Computed values

Task: estimate the BLYP result for orthorhombic LaGaO<sub>3</sub> (remark: of the electrons alone, at long wavelengths).
Answer: refr. index 2.24 and refractive index anisotropy (Δn) 0.0253

Q: What does PET-MAD (a learned potential that was trained on r2SCAN), at its own relaxed structure and not DFT's give for rock-salt PbSe [Fm-3m, #225]?
A: The average volume per atom is 30 A^3/atom.
Measurements on PbSe (Fm-3m) find a volume of 28.45 Å³/atom (120 K, diffraction).